Crystal, Space group, System, observed, Method, Remark, Result
monoclinic Cu2SnS3, -, pressure: 6 GPa, Cu2SnS3 (Cc) at ambient pressure: volume 20.11 Å³/atom (diffraction), DFT-LDA, -, volume 18.1 Å³/atom
Rh2Ge, No. 189, -, -, GGA-PBEsol, -, density of states within about 0.2 eV of the Fermi level 0.860 states/eV per atom
MgHfSiO5, Cc, -, -, r2SCAN+D3(BJ), without LO-TO splitting, highest zone-center phonon frequency 1004 cm-1
K2OsO2Br3Cl, No. 42, -, -, MACE-MPA-0+D3(BJ) (machine-learned potential), doubtful: the cell and its end members may not have kept one structure, energy of mixing from K2OsO2Cl4 and K2OsO2Br4 in the I4/mmm structure 0.347 meV/atom